Calculated properties

Calculations on PdFeOTe (P4/nmm) (uniaxial strain ∥ [110]: -1.5%) with DFT-PBEsol yield a mean atomic volume of 15 Å3/atom.
Calculations on rubidium dichloroiodate (R-3m) with DFT (r2SCAN) yield a mean atomic volume of 34 Å3/atom.
With DFT-PBEsol, we obtain for BaTiN2 (P4/nmm) a mean atomic volume of 16 Å3/atom.
Calculations on FeIr3 (Fmmm) with MACE-MPA-0 (machine-learned potential) yield a mean atomic volume of 14 Å3/atom.
With DFT (r2SCAN), we obtain for Ta3W2Mo (P3m1) a mean atomic volume of 17 Å3/atom.
Calculations on Sc2AuIn (P4/mmm) (at 1 GPa) with hybrid DFT (HSE06) yield a mean atomic volume of 21 Å3/atom.
Calculations on Fe2SiGe (P4/mmm) with DFT (r2SCAN) yield a mean atomic volume of 11 Å3/atom.
Calculations on CdSnTe2 (R-3m) with DFT (LDA) yield a mean atomic volume of 28 Å3/atom.
With hybrid DFT (HSE06), we obtain for Ag3VTe4 (P-43m) ((110) in-plane biaxial strain of +2%) a mean atomic volume of 35 Å3/atom.
With DFT (r2SCAN), we obtain for Au2InPdSb2 (R3m) a mean atomic volume of 23 Å3/atom.
With r2SCAN+D3(BJ)-ATM, we obtain for KYS2 (R-3m) (+1% biaxial strain in the (11-20) plane) a mean atomic volume of 26 Å3/atom. When unstrained KYS2 (R-3m) is measured, the volume is 25.54 Å³/atom (293 K, diffraction).
Calculations on YScIn2N4 (C2/m) ((001) in-plane biaxial strain of +1.2%) with DFT-PBEsol yield a mean atomic volume of 13 Å3/atom.
Calculations on Zr3IrAu2Zn3 (P-62m) with r2SCAN+rVV10 yield a mean atomic volume of 17 Å3/atom.
Calculations on zinc-blende SnGe with mBEEF yield a mean atomic volume of 29 Å3/atom.
Calculations on ZrV4Hf (F-43m) with DFT (r2SCAN) yield a mean atomic volume of 16 Å3/atom.
With DFT (r2SCAN), we obtain for arsenopyrite-type FeAsSe a mean atomic volume of 16 Å3/atom.